VBr2Cl (space group Fddd) / r2SCAN+U+rVV10 / volume: 26.3 Å³/atom
tetragonal Fe2OCl4·4H2O (space group P-42m, No. 111) / r2SCAN+U+rVV10 / volume: 15.1 Å³/atom
heterogenite-3R (cobalt oxyhydroxide), spin-restricted / r2SCAN / volume: 7.6 Å³/atom [measured: CoO2H (P63/mmc): volume 7.77 Å³/atom (diffraction)]
Zr3Nb2BeGe3 (space group P63/mcm) / r2SCAN / volume: 17.1 Å³/atom
trigonal LiAlVF6 (space group P-31c, No. 163) / r2SCAN+U / volume: 10.0 Å³/atom
hexagonal yttrium orthoferrite (YFeO3) (space group P6_3/mmc, No. 194) / r2SCAN+rVV10 / volume: 12.4 Å³/atom [measured: YFeO3 (Pnma): volume 11.19 Å³/atom (diffraction)]
YSc2Ni (space group Pnma) / PBE / volume: 22.6 Å³/atom
SrMgNiH4 (space group P213) / r2SCAN / volume: 11.6 Å³/atom [measured: volume 11.71 Å³/atom (diffraction)]
orthorhombic Ca2OsC (space group Immm, No. 71) / r2SCAN+rVV10 / volume: 23.8 Å³/atom
tetragonal calcium selenogallate (CaGa2Se4) (space group I-4, No. 82) / rev-vdW-DF2 / volume: 26.1 Å³/atom [measured: CaGa2Se4 (Fddd): volume 25.00 Å³/atom (diffraction)]
SrCaSi (space group Pnma) / LAK / volume: 30.3 Å³/atom [measured: volume 30.63 Å³/atom (diffraction)]
orthorhombic SrSm2BeO5 (space group Ama2, No. 40) / r2SCAN / volume: 12.3 Å³/atom
tetragonal TlCuS (space group P4/nmm, No. 129) / r2SCAN+rVV10 / volume: 20.5 Å³/atom
orthorhombic Ca7Fe2O9 (space group Imm2, No. 44) / r2SCAN+U / volume: 13.2 Å³/atom
cubic iron(III) fluoride (FeF3) (space group Im-3, No. 204) / HSE06 / volume: 14.1 Å³/atom [measured: FeF3 (R-3c): volume 12.98 Å³/atom (diffraction)]
monoclinic manganese oxyhydroxide (MnO(OH)) (space group Pc, No. 7) / r2SCAN / volume: 8.2 Å³/atom [measured: MnO(OH) (Pnma): volume 8.72 Å³/atom (diffraction)]